1. antifluorite magnesium plumbide: SevenNet-0 (machine-learned potential) formation energy from the elements -0.05 eV atom⁻¹; vs measured: formation enthalpy = -50.1 kJ/mol, or -0.173 eV/atom (CaF2 type (C1), 298 K)
2. PtGe [P213]: DFT (PBEsol) formation energy from the elements -0.33 eV atom⁻¹; vs measured: PtGe (Pnma): formation enthalpy = -90.79 kJ/mol (direct synthesis calorimetry)
3. LaRu3GeSi [P6/mmm, hexagonal]: DFT (PBEsol) formation energy from the elements -0.54 eV atom⁻¹
4. sodium bismuthate [R3c, rhombohedral], started as Cc: DFT-LDA formation energy from the elements -1.19 eV atom⁻¹
5. B2 LiPd: DFT (PBE) formation energy from the elements -0.42 eV atom⁻¹
6. Cu2Ta2P3Cl3 [Amm2, orthorhombic]: WC formation energy from the elements -0.52 eV atom⁻¹
7. ordered ZnSn0.5Si0.5O3 [R3, rhombohedral]: MACE-MPA-0 (machine-learned potential) formation energy from the elements -1.93 eV atom⁻¹
8. ZrTiSi4 [Amm2]: AM05 (remark: doubtful: it includes the strain energy of another functional's geometry) formation energy from the elements -0.74 eV atom⁻¹